First-principles data

| crystal | symmetry | system | experiment | functional | calculated smallest direct gap [eV] |
|---|---|---|---|---|---|
| WMoS4 | Pmma, orthorhombic | sheet, 1L | bulk WMoS4 (alloy, P63/mmc): smallest direct gap = 1.92 eV (80 K, reflectance) | LDA | 1.751 |
| Cd2HgS2Se | Cm | - | - | HSE06@PBE | 1.148 |
| MgHgSeTe(11-20) | R3m, rhombohedral | t_film = 8.9 Å | - | HSE06@PBE | 2.152 |
| wurtzite AlAs | P63mc | (11-20) surface, 16.0 Å film | bulk AlAs (F-43m): smallest direct gap = 3.0 eV (300 K) | PBE0@PBE | 2.967 |
| GaAl4Sb5(100) | Imm2, orthorhombic | t_film = 4.4 Å | Al0.8Ga0.2Sb (alloy, F-43m): band gap = 1.49 eV (300 K, cast ingot, p-type 8.6e17 to 2.8e18 cm-3, optical) | PBEsol | 1.347 |
| FeSi-type OsSi | P2_13, cubic | - | band gap = 0.34 eV (direct) | HSEsol | 1.186 |
| BaHCl | P4/nmm | (100) surface, 8.8 Å film | - | HSE06 | 4.859 |
| Ge2SeTe(010) | Cm, monoclinic | t_film = 10.1 Å | - | HSE06 | 1.419 |
| PtZnO2 | P4/nmm | sheet, 1 layer | - | LAK | 1.673 |
| tetragonal SnF2(001) | - | t_film = 10.2 Å | - | PBEsol | 2.800 |
| InGaN2 | Pmc2_1, orthorhombic | - | In0.5Ga0.5N (alloy, wurtzite, P63mc): band gap = 1.75 eV (film, 295 K, optical absorption) | PBEsol | 0.483 |
| Li2AuAlAs2 | R3m | (11-20) surface, 8.5 Å film | - | r2SCAN+D3(BJ) | 1.171 |